First-principles data

1. tetragonal BiOCl (P4/nmm, No. 129), two-dimensional (2D) nanosheet, 1L nanosheet: r2SCAN+D3(BJ) ionization potential 7.7 eV
2. CdGa2O4 (P-42m), Ge substituting for Ga, 1 in 8: r2SCAN+D3(BJ) (remark: doubtful) substitution energy 1.3 eV
3. Li₂MnTeO₆ (R3, No. 146): PBEsol+DMFT largest lasting moment of a d shell in the paramagnet 2.955 μB, largest instantaneous moment of a d shell 3.156 μB
4. NbGe (P213): OFR2 (remark: doubtful: it includes the strain energy of another functional's geometry) formation energy -0.4 eV per atom
5. Cd6TeS4Se (Cm): r²SCAN volume 28 Å³ per atom
6. La4YSe5 (I4/mmm), Te substituting for Se (next to 6 La), 1 in 25: r²SCAN lattice constant a 4.285 Å, lattice constant c 30.30 Å, mean distance from the doped site to its 6 nearest neighbours 3.161 Å, change in volume per atom 0.838 %
7. Mg6Ga2N (Fm-3m), (111) surface, 14.9 Å film: HSE (remark: doubtful: it includes the strain energy of another functional's geometry) surface energy 0.7 J/m²
8. Cu2GeSe3 (Cc): HSE volume 22 Å³ per atom [measured: volume = 21.48 Å³/atom (293 K, diffraction)]
9. L12 AuCu₃ (Pm-3m, No. 221), point defect Ag_{Au}, 1 out of 8: r²SCAN density of states within about 0.4 eV of the Fermi level 0.283 states/eV per atom
10. rhombohedral Zn₂GeO₄, point defect V_{Ge} (q = 0), supercell of 42 atoms: DFT-LDA net spin moment of the cell 2 μB, largest spin moment on one atom 0.801 μB
11. Rh2NiIn3 (P-3m1), (10-10) surface, 11.6 Å film: r²SCAN mean distance to the nearest neighbour 2.650 Å, distance between the film's outermost nuclei 10.48 Å, shortest distance between two atoms 2.482 Å
12. MoTiTe₄ (P-6m2, No. 187), point defect V_{Mo} (q = 0), supercell of 24 atoms: r2SCAN+rVV10 density of states within about 0.4 eV of the Fermi level 0.596 states/eV per atom